Task: estimate the DFT-PBE result for 2H-GaP.
Answer: lattice constant a 3.880 Å, lattice constant c 6.393 Å, density 4.012 g/cm³, mean distance to the nearest neighbour 2.381 Å and shortest distance from Ga to another atom 2.381 Å
When GaP (F-43m) is measured, the density is 4.1297 g/cm³ (single crystal, 300 K). When GaP (P63mc) is measured, a = 3.839, c = 6.34 Å (nanostructure, powder X-ray diffraction).

Q: What does DFT-PBE give for TaVN2 [P3m1] (-2% biaxial strain in the (0001) plane)?
A: The lattice constant a is 3.033 Å, the lattice constant c is 5.856 Å, the density is 9.255 g/cm³, the mean distance to the nearest neighbour is 1.903 Å, the shortest distance from Ta to its first shell of neighbours is 2.012 Å and the longest distance from Ta to its first shell of neighbours is 2.122 Å.

Q: What does DFT-PBEsol give for PdP2 [C2/c]?
A: The lattice constant a is 6.780 Å, the lattice constant b is 5.850 Å, the lattice constant c is 5.860 Å, the density is 5.676 g/cm³, the mean distance to the nearest neighbour is 2.251 Å and the β of the conventional cell is 122.0 °.
When it is measured, the density is 5.631 g/cm³ (monoclinic, single crystal, X-ray density, single-crystal X-ray diffraction).

Task: estimate the DFT-PBEsol result for Al2InN3 [P3m1] (biaxially strained by -3% in the (0001) plane).
Answer: lattice constant a 3.132 Å, lattice constant c 8.130 Å, density 5.068 g/cm³, mean distance to the nearest neighbour 1.907 Å, shortest distance from In to its first shell of neighbours 2.063 Å and longest distance from In to its first shell of neighbours 2.156 Å

Q: What does DFT-PBEsol give for InCu2ScS4 [I-4]?
A: The lattice constant a is 5.445 Å, the lattice constant c is 11.11 Å, the density is 4.188 g/cm³, the mean distance to the nearest neighbour is 2.334 Å, the shortest distance from S to its first shell of neighbours is 2.292 Å and the longest distance from S to its first shell of neighbours is 2.473 Å.

Task: estimate the DFT-PBE result for Fe3Ru8Pr2Tb [Immm].
Answer: lattice constant a 4.360 Å, lattice constant b 9.339 Å and lattice constant c 11.92 Å

Q: What does DFT-PBE give for Ta2LiNaO6 [Amm2]?
A: The lattice constant a is 7.902 Å, the lattice constant b is 5.581 Å, the lattice constant c is 5.724 Å, the density is 6.418 g/cm³ and the mean distance to the nearest neighbour is 1.985 Å.

Task: estimate the DFT-PBEsol result for VBaSe3 [P6_3/mmc] (FM spin arrangement).
Answer: lattice constant a 6.866 Å, lattice constant c 5.843 Å, density 5.920 g/cm³ and mean distance to the nearest neighbour 2.675 Å
Measurements on VBaSe3 (P63/mmc) find a = 6.999, c = 5.862 Å (295 K).